DyCo3B2 (P6/mmm): calculated and measured properties

Net moment: calculated: OFR2 0.817 μB/atom; PBEsol+SOC 0.854 μB/atom; PBEsol+U 0.831 μB/atom; hybrid DFT (HSE06) 1.03 μB/atom; DFT (PBEsol) 0.876 μB/atom | measured: 1.573 μB (saturation moment per atom, magnetization at 4.2 K up to 7 T); 1.267 μB (saturation moment per atom, 5 K, SQUID magnetometry)
Lattice constant c: calculated: DFT (PBEsol) 2.968 Å | measured: 3.015 Å (298 K); 3.021 Å (298 K); 3.02 Å (X-ray diffraction)
Volume: calculated: DFT (r2SCAN) 10.65 Å³/atom; DFT (PBEsol) 10.41 Å³/atom; PET-OMat-S (machine-learned potential) 10.84 Å³/atom; DFT (PBE) 10.86 Å³/atom | measured: 11.13 Å³/atom (diffraction); 11.02 Å³/atom (diffraction)
Lattice constant a: calculated: DFT (PBEsol) 4.93 Å | measured: 5.028 Å (298 K); 5.031 Å (298 K)